Computed values

According to MACE-MPA-0 (machine-learned potential), ScGaN2 (space group Pna21) has an energy of formation of -1.1 eV per atom.
At the GFN1-xTB (tight binding) level, CoNi3Si8 (space group C2/m, #12) (+2% uniaxial deformation along [010]) shows an energy relative to the unstrained cell of 1.128 meV/atom and a uniaxial stress, positive in tension of 1.227 GPa.
At the GGA-PBEsol level, Al2AuInP4 (space group Pmm2, #25) (with the lattice vectors of InGaAl2P4) shows a density of states within about 0.2 eV of the Fermi level of 0.502 states/eV per atom.
At the GGA-PBE level, AuKS5 (space group Ibam, #72) (sheared by +1.2% between the [010] and [001] axes) shows a mean distance to the nearest neighbour of 2.302 Å, a shortest distance from Au to its first shell of neighbours of 2.320 Å and a longest distance from Au to its first shell of neighbours of 2.320 Å.
At the GGA-PBEsol level, a free-standing 2D crystal of Se2SnZn shows a mean electron mass of 0.28 electron masses.
According to PBE0, NaCl-type BrNa has a calculated band gap of 6.0 eV. Experiment gives it a band gap of 7.1 eV.
At the PBE+D3(BJ) level, S2Se2SnV (space group P3m1, #156) shows a volume of 21 Å³ per atom.
At the PBE+D3(BJ) level, a free-standing 2D crystal of GaIn5Se6 (remark: doubtful) shows a hole mass (harmonic mean over directions) of 3.863 m_e.